First-principles data

PBE gives a film, in (110) orientation, of BC2Sc2 (about 9 Å thick, with Li for the outermost Sc) a vacuum work function of 4.7 eV.

PBE predicts that the (010) CoGe3Pd2Ti3 surface (Amm2, no. 38) (5.7 Å film) has a vacuum work function of 3.9 eV.

rev-vdW-DF2 gives the (010) MoW surface (Cmmm, no. 65) (11.1 Å film) a vacuum work function of 4.8 eV.

PBEsol gives the (11-20) CMg2OSr surface (P3m1, no. 156) (5.6 Å film) a vacuum work function of 3.1 eV.

PBE predicts that the (100) Si2TiZr surface (Pmn21, no. 31) (5.6 Å film) has a vacuum work function of 3.9 eV.

PBEsol gives the (001) Al2FeMnSn2 surface (P-4m2, no. 115) (6.0 Å film) a vacuum work function of 4.7 eV.

In the lab, HfN (Fm-3m) shows a work function of 3.7 eV. PW91 predicts that the (001) B1 hafnium(III) nitride surface (11.3 Å film) has a vacuum work function of 2.3 eV.

PW91 gives the (110) Nb3W surface (Fm-3m, no. 225) (4.6 Å film) a vacuum work function of 4.4 eV.

r2SCAN gives the (0001) As2Cd2Eu surface (P-3m1, no. 164) (21.3 Å film) a vacuum work function of 3.2 eV.

PBE gives the (101) NiZr2 surface (I4/mcm, no. 140) (6.0 Å film) a vacuum work function of 2.9 eV.

PBEsol predicts that the (110) B2 MnRh surface (8.5 Å film) has a vacuum work function of 4.7 eV.

In experiments on PdSe2 (puckered pentagonal layered, Pbca), the work function is 4.88 eV (film, 20 layers, Kelvin probe force microscopy). optB86b-vdW predicts that the (010) cubic palladium diselenide surface (9.4 Å film) has a vacuum work function of 5.0 eV.

PBE predicts that the (11-20) CuTi surface (P-6m2, no. 187) (5.4 Å film) has a vacuum work function of 3.3 eV.

LDA predicts that the (11-20) surface of CuAl3 (R-3m) (8.5 Å film) has a vacuum work function of 4.2 eV.

vdW-DF-cx gives the (10-10) HfN3Zr2 surface (P-3m1, no. 164) (8.3 Å film) a vacuum work function of 3.4 eV.

PBEsol predicts that the (111) fluorite-type gold dialuminide surface (6.9 Å film) has a vacuum work function of 4.4 eV.

r²SCAN+SOC predicts that a (11-20) film of ThHg2 (about 7 Å thick, with In for the outermost Hg) has a vacuum work function of 4.0 eV.

PBE gives the (100) Si4TaW surface (C2/m, no. 12) (4.0 Å film) a vacuum work function of 4.5 eV.

r²SCAN+D4 predicts that the (111) AuBi2 surface (Fm-3m, no. 225) (8.2 Å film) has a vacuum work function of 4.1 eV.

PBE predicts that the (010) surface of MgCdZn2O4 (Amm2) (8.0 Å film) has a vacuum work function of 5.0 eV.

PBE predicts that a film, in (110) orientation, of ruthenium monoaluminide (about 8 Å thick, with Ti for the outermost Al) has a vacuum work function of 4.7 eV.

As measured, C (bilayer graphene, P63/mmc) has a work function of 4.37 eV (few layers, film, 2 layers, 300 K, scanning Kelvin probe microscopy with gold-calibrated tip). LDA predicts that a two-dimensional crystal of carbon (R-3m, no. 166) (2 layers) has a vacuum work function of 4.6 eV.

optB88-vdW predicts that a film, in (001) orientation, of germanium(IV) oxide (about 9 Å thick, with Se for the outermost O) has a vacuum work function of 5.1 eV.

In the lab, Ti2O3 (R-3c) shows a work function of 3.9 eV (single crystal, (10-12) face, UHV cleaved). PBE gives the (100) surface of Th2S3-type Ti2O3 (Pnma) (11.8 Å film) a vacuum work function of 4.6 eV.

PBE gives the (100) Ga3Zr surface (I4/mmm, no. 139) (5.9 Å film) a vacuum work function of 4.0 eV.

PBEsol gives Te-site I (I(Te)) (next to 1 Hf and 2 Zr) in a sheet of HfNbTe6Zr (1 in 18) (remark: doubtful) a vacuum work function of 4.6 eV.

optB88-vdW predicts that a two-dimensional crystal of S6Ta2W (Cm, no. 8) (2 layers) has a vacuum work function of 6.2 eV.

LDA predicts that the (11-20) AlCu surface (P-6m2, no. 187) (8.4 Å film) has a vacuum work function of 4.1 eV.

BLYP gives the (010) Mo2Ta3 surface (Fmmm, no. 69) (4.6 Å film) a vacuum work function of 3.8 eV.

r2SCAN gives the (11-20) Al3As4Ga surface (P-3m1, no. 164) (3.7 Å film) a vacuum work function of 5.7 eV.

Measurements on Bi (rhombohedral, R-3m) find a work function of 4.34 eV. WC predicts that the (11-20) rhombohedral elemental bismuth surface (9.2 Å film) has a vacuum work function of 3.9 eV.

SCAN gives a two-dimensional crystal of S2Se2SnZr (Pm, no. 6) (3 layers) (remark: doubtful) a vacuum work function of 6.3 eV.